formula, symmetry, system, functional, remark, result, experimental value
Ca3AlO, Pm-3m, +0.5% uniaxial strain along [110], AM05, "doubtful: the k-mesh, or the interpolation on it, may be too coarse", average volume per atom 22.2 Å³/atom, -
monoclinic ordered Mg0.25Hg0.25Zn0.5Te, Cm, -, PBEsol, doubtful, mean electronic dielectric constant ε_∞ 9.225; mean long-wavelength refractive index 3.037, -
tetragonal Nb-Mo-Ru compound Nb3Mo2Ru, P4/mmm, -, PET-OMat-S (machine-learned potential), -, frequency of the highest optical mode at Γ in the computed cell 261.2 cm-1, -
monoclinic MgPbCdSnTe4, P2/m, -, SevenNet-0 (machine-learned potential), -, G_VRH 17.89 GPa; isotropic Young's modulus in the Voigt–Reuss–Hill (VRH) scheme 47.22 GPa; frequency of the highest optical mode at Γ in the computed cell 173.8 cm-1; energy relative to the composition-weighted average of Pb2CdSnTe4 and Mg2CdSnTe4 in their P2/m forms 0.446 meV/atom; ν_H 0.320; isotropic aggregate V_P 3.208 km s⁻¹, -
monoclinic vanadium nickel silicide (VNiSi), C2/m, with the lattice vectors of TaNiSi, HSE06, -, DOS near E_F (about ±0.2 eV) 0.478 states/eV per atom, -
orthorhombic barium calcium oxide (BaCa2O3), Immm, -, WC, -, ΔH_f -3.02 eV/atom, -
cubic titanium nitride (Ti4N), Pm-3m, -, r2SCAN, -, ΔH_f -0.83 eV/atom, -
monoclinic ordered Zr0.75Ti0.25Si, Pm, -, LDA, -, DOS near E_F (about ±0.2 eV) 0.273 states/eV per atom, -
rhombohedral potassium lanthanum selenide (KLaSe2), R-3m, -, PBE0@PBE, -, theoretical smallest valence-to-conduction band gap at the same k-point 4.197 eV, -
Li2CrOF5, Cm, -, PET-OMat-S (machine-learned potential), without LO-TO splitting, highest phonon wavenumber at q = 0 (without LO–TO splitting) 963 cm-1, -
cubic Ti-Ru-Rh-Sn compound TiRuRhSn, F-43m, -, r2SCAN-L, -, average volume per atom 15.7 Å³/atom, -
Ca6HfSe2S6, Fm-3m, -, rev-vdW-DF2, without LO-TO splitting, highest phonon wavenumber at q = 0 (without LO–TO splitting) 301 cm-1, -
triclinic LiSe5S3, P1, -, rVV10, -, DOS near E_F (about ±0.4 eV) 0.285 states/eV per atom; G_VRH 8.32 GPa; isotropic Young's modulus in the Voigt–Reuss–Hill (VRH) scheme 22.53 GPa; frequency of the highest optical mode at Γ in the computed cell 491.8 cm-1; energy relative to the composition-weighted average of LiSe8 and LiS8 in their C2/m forms 14.79 meV/atom; ν_H 0.353, -
RuPtCuAl3, I4/mmm, -, r2SCAN, -, calculated density 9.121 g/cm³; average distance from each atom to its closest neighbor 2.573 Å; lattice parameter a 4.203 Å; cell length c 18.16 Å; mean Ru–neighbor distance (14 nearest neighbors) 2.767 Å; mean Pt–neighbor distance (14 nearest neighbors) 2.773 Å, -
ScMoSnN, P63mc, -, MS2, doubtful: it includes the strain energy of another functional's geometry, ΔH_f -0.78 eV/atom, -
In4AsSb3, Pmm2, "+2% biaxial strain in the (001) plane, other dimensions held", HSE06, -, ΔE vs. the undeformed cell 8.040 meV/atom; direction-averaged in-plane stress σ_ip (positive for tension) 1.711 GPa, -
B1 MgSe, -, shear strain of +5.4% between the [110] and [001] directions, PET-OMAD-S (machine-learned potential), without LO-TO splitting, highest phonon wavenumber at q = 0 (without LO–TO splitting) 190 cm-1, -
orthorhombic titanium tin selenide (TiSnSe4), P2221, with the lattice vectors of TiSnS4, LDA, -, theoretical smallest valence-to-conduction band gap at the same k-point 0.951 eV, -
tetragonal ordered Rb0.5Na0.5MgSb, P4mm, -, SG4, -, bulk modulus 19 GPa, -
orthorhombic Ta-Pd-Zn compound TaPd2Zn, Fmmm, -, PBEsol, doubtful: it relaxed to a cell whose proportions differ from the given one's by over 8%, average volume per atom 14.8 Å³/atom, -
In5P4As, I-4, -, PET-OMat-S (machine-learned potential), -, bulk modulus 56 GPa, -
tetragonal Ca-Ti-Ir compound CaTiIr, P4/nmm, -, PET-OMat-S (machine-learned potential), -, frequency of the lowest Γ-point optical mode (negative values denote imaginary frequencies) 92.02 cm-1, -
Rb2HgGeSe4, I-42m, "-1.5% biaxial strain in the (100) plane, other dimensions held", PBEsol+D3(BJ), -, ΔE vs. the undeformed cell 2.999 meV/atom; direction-averaged in-plane stress σ_ip (positive for tension) -1.186 GPa, -
monoclinic ordered Mg0.75Cd0.25S0.25Se0.25Te0.5, Cm, at 3 gigapascals, HSE06, -, theoretical bandgap 2.49 eV, -
MnRu2Sb, Fm-3m, -, WC, -, DOS near E_F (about ±0.2 eV) 0.670 states/eV per atom; mean Fermi speed 2.743 10⁵ m/s; spin polarization around the Fermi energy 95.10 %; largest on-site spin moment 3.444 μB, "ordered moment 4.4 μB (for Mn, neutron diffraction)"
orthorhombic magnesium lutetium oxide (MgLu2O4), Cmce, -, HLE17, doubtful, hole effective mass m_h* harmonically averaged over directions 1.272 m_e, -
orthorhombic Cu2CdSnSe2Te2, Fmm2, -, PET-OMAD-S (machine-learned potential), -, bulk modulus 54 GPa, -
monoclinic cadmium zinc telluride (CdZn2Te3), Cc, -0.75% (001) biaxial strain, HSE06, -, theoretical bandgap 1.98 eV, -
rhombohedral manganese platinum bromide (MnPtBr6), R-3, -, HSE06, -, ΔH_f -0.67 eV/atom, -
rhombohedral lead germanide (Pb2Ge3), R3m, -, HSE12, -, theoretical bandgap 0.00 eV, -
half-Heusler TiIrAs, F-43m, -, PBEsol+DMFT, -, largest persistent d-electron local moment in the paramagnet 0.034 μB; highest instantaneous on-site magnetic moment of the d electrons 1.539 μB, -
In2Si2O7, C2/m, "+2% uniaxial strain along [001], other dimensions held", SOGGA, -, ΔE vs. the undeformed cell 3.057 meV/atom; tension-positive uniaxial stress 4.508 GPa, -